{"formula": "Mn2SiO4", "sg": "Fd-3m", "xc": "PET-OMat-S (machine-learned potential)", "remark": "not the ground state", "shear modulus (Hill average) [GPa]": 75.85, "Young's modulus (Hill average) [GPa]": 196.7, "elastic constant C11 [GPa]": 248.5, "elastic constant C12 [GPa]": 117.1, "elastic constant C44 [GPa]": 83.49, "Poisson's ratio (Hill average)": 0.296, "lab value": "Mn2SiO4 (Pnma): Poisson's ratio 0.315 (300 K, isotropic aggregate average, from elastic constants); Mn2SiO4 (olivine, Pnma): shear modulus 54 GPa (single crystal, 298 K, isotropic average)"}
{"formula": "MoSSe", "sg": "P63mc, no. 186", "xc": "GW (G0W0 from PBE)", "remark": "doubtful", "calculated band gap [eV]": 0.98, "lab value": "MoSSe (P3m1): optical gap 1.78 eV (film, 1 layer, 0 K, photoluminescence of the neutral exciton)"}
{"formula": "hcp zinc metal", "case": "ε_[0001] = -1%, uniaxial", "xc": "TPSS", "density of states within about 0.2 eV of the Fermi level [states/eV per atom]": 0.197, "mean Fermi velocity [10⁵ m/s]": 14.58}
{"formula": "lithium carbide (LiC)", "sg": "Immm, no. 71", "case": "ε_biax = +1.5% in the (001) plane", "xc": "DFT (PBEsol)", "volume [Å³/atom]": 11.9, "lab value": "unstrained LiC (Immm): volume 11.99 Å³/atom (diffraction)"}
{"formula": "calcium scandium vanadium oxide (Ca2ScVO6)", "sg": "I4/m, no. 87", "case": "ε_biax = +2% in the (001) plane", "xc": "DFT-LDA", "electron effective mass [m_e]": 0.88}
{"formula": "B4SbAs3", "sg": "P-43m", "xc": "PBE+D3", "calculated smallest direct gap [eV]": 1.205}
{"formula": "ordered ZnGe0.25Si0.75N2", "sg": "P-4, no. 81", "xc": "vdW-DF-C09", "calculated smallest direct gap [eV]": 3.149}
{"formula": "ruthenium cobalt silicide (RuCo2Si6)", "sg": "Immm, no. 71", "xc": "r2SCAN meta-GGA", "volume [Å³/atom]": 13.3}
{"formula": "intermetallic PtPb2", "sg": "P31m, no. 157", "xc": "r2SCAN meta-GGA", "volume [Å³/atom]": 26.1}
{"formula": "MoVS2Se2", "sg": "P-6m2, no. 187", "xc": "DFT-LDA", "magnetic moment [μB/atom]": 0.09}
{"formula": "tungsten vanadium telluride (WVTe4)", "case": "two-dimensional structure, in the unit cell of WMoTe4", "xc": "r2SCAN+rVV10", "remark": "doubtful", "work function [eV]": 5.01}
{"formula": "Sn5C3Ge2", "sg": "R3m, no. 160", "xc": "PET-OMat-S (machine-learned potential)", "volume [Å³/atom]": 21.4}
{"formula": "intermetallic PdNi3", "sg": "Fm-3m, no. 225", "xc": "DFT (PBE)", "density of states within about 0.2 eV of the Fermi level [states/eV per atom]": 1.535, "mean Fermi velocity [10⁵ m/s]": 2.450, "spin polarisation near the Fermi level [%]": -67.12, "largest spin moment on one atom [μB]": 0.668}
{"formula": "intermetallic Fe3Co", "sg": "Imm2, no. 44", "xc": "DFT (PBEsol)", "remark": "doubtful", "formation energy [eV/atom]": 0.03}
{"formula": "KLaTe2", "sg": "R-3m", "xc": "DFT (PBEsol)", "lowest optical phonon at the zone centre (negative if imaginary) [cm⁻¹]": 88.24, "mean electronic relative permittivity": 6.466, "long-wavelength refractive index (mean over directions)": 2.543, "birefringence (extraordinary less ordinary index)": -0.428}
{"formula": "palladium diselenide (PdSe2)", "sg": "P63/mmc, no. 194", "case": "pressure: 3 GPa", "xc": "PET-MAD-S 1.6 (machine-learned potential)", "enthalpy relative to the octahedral (1T) structure [meV/atom]": 317.8}
{"formula": "tantalum tungsten nitride (TaWN2)", "sg": "P3m1, no. 156", "case": "ε_biax = +1.5% in the (0001) plane", "xc": "SevenNet-0 (machine-learned potential)", "energy relative to the unstrained cell [meV/atom]": 7.334, "mean in-plane stress, positive in tension [GPa]": 6.106}
{"formula": "molybdenum germanide (MoGe)", "sg": "P6/mmm, no. 191", "xc": "r2SCAN meta-GGA", "density of states within about 0.2 eV of the Fermi level [states/eV per atom]": 0.577}
{"formula": "ordered Mg0.5Cd0.5Cl2", "case": "two-dimensional structure, biaxially strained in plane by -0.75%", "xc": "revPBE+D3(BJ)", "ionization potential [eV]": 7.82}
{"formula": "ordered Ta0.5Nb0.5N", "sg": "P-6, no. 174", "xc": "DFT (PBEsol)", "formation energy [eV/atom]": -1.34}
{"formula": "CuCdC2O6", "sg": "R-3, no. 148", "xc": "DFT (PBE)", "calculated band gap [eV]": 0.00}
{"formula": "rhombohedral elemental antimony", "case": "ε_biax = -0.75% in the (10-10) plane", "xc": "PET-OMat-S (machine-learned potential)", "energy relative to the unstrained cell [meV/atom]": 0.532, "mean in-plane stress, positive in tension [GPa]": -0.368}
{"formula": "intermetallic Tl3Mg", "sg": "P63/mmc, no. 194", "case": "ε_[11-20] = -1.5%, uniaxial", "xc": "r2SCAN meta-GGA", "remark": "doubtful", "density of states within about 0.2 eV of the Fermi level [states/eV per atom]": 0.433}
{"formula": "CsCrP2Se7", "sg": "C2, no. 5", "xc": "HSEsol", "magnetic moment [μB/atom]": 0.27}
{"formula": "ordered Hf0.25Zr0.75O2", "sg": "C2/c, no. 15", "xc": "HSE03", "calculated band gap [eV]": 5.49}
{"formula": "ZrSiC2", "sg": "P3m1", "xc": "PET-MAD-S 1.6 (machine-learned potential)", "volume [Å³/atom]": 13.4}
{"formula": "ordered Ti0.75Hf0.25O2", "sg": "Pm, no. 6", "xc": "DFT (PBE)", "volume [Å³/atom]": 17.9}
{"formula": "manganese rhodium nitride (Mn3RhN)", "sg": "Pm-3m, no. 221", "case": "pressure: 3 GPa", "xc": "PET-OMat-S (machine-learned potential)", "remark": "without LO-TO splitting", "highest zone-center phonon [cm-1]": 553}
{"formula": "Pd2ScHg", "sg": "Fm-3m", "xc": "r2SCAN meta-GGA", "remark": "doubtful", "mean Fermi velocity [10⁵ m/s]": 6.418}
{"formula": "titanium zirconium oxide (TiZr2O6)", "sg": "P-3m1, no. 164", "xc": "MACE-MPA-0 (machine-learned potential)", "formation energy [eV/atom]": -3.27}
{"formula": "iron platinum (FePt)", "sg": "Pm-3m, no. 221", "xc": "r2SCAN meta-GGA", "remark": "not the ground state", "magnetic moment [μB/atom]": 1.81, "lab value": "FePt (P4/mmm): saturation moment per atom 1.7 μB (magnetization)"}
{"formula": "zirconium tin sulfide (ZrSn3S8)", "sg": "R-3m, no. 166", "case": "ε_[0001] = +0.8%, uniaxial", "xc": "r2SCAN+D3(BJ)-ATM", "energy relative to the unstrained cell [meV/atom]": 0.383, "uniaxial stress, positive in tension [GPa]": 0.654}